First-principles data

compound  symmetry  theory  remark  cell volume per atom [Å³ per atom]  experimental value
YCo2Ga2  I4/mmm  r²SCAN  -  16  -
Hf2RuRh  P4/mmm  vdW-DF3-opt2  -  17  -
NdTe₂  P4/nmm  MACE-MPA-0 (machine-learned potential)  -  31  volume = 29.30 Å³/atom (diffraction)
Zn₂CuAg  Imma  LDA  -  14  -
Ca₂Cu₂Ga  Immm  r²SCAN  -  20  -
Ga₃BN₂As₂  P1  GGA-PBEsol  doubtful: it relaxed to a cell whose proportions differ from the given one's by over 8%  15  -
Na3Pb2Cl8  P-1  PET-MAD-S 1.6 (machine-learned potential)  -  29  -
RbAuO₂  P2₁/m  MACE-MPA-0 (machine-learned potential)  -  23  RbAuO2 (Cmcm): volume = 20.89 Å³/atom (diffraction)